C4H3N3 (Pc): theory against experiment

Volume. Calculations give 10.39 Å³/atom with rVV10, 10.49 Å³/atom with r2SCAN+D3(BJ)-ATM, 10.37 Å³/atom with r2SCAN+D3(BJ), 10.2 Å³/atom with r2SCAN+rVV10, 10.44 Å³/atom with r2SCAN+D4, 11.01 Å³/atom with PET-OMat-S+D3(BJ) (machine-learned potential), 10.88 Å³/atom with HSE06+D3, 10.86 Å³/atom with HSE06+D3(BJ) and 9.684 Å³/atom with DFT (LDA). Experiment gives 10.74 Å³/atom (158 K, diffraction).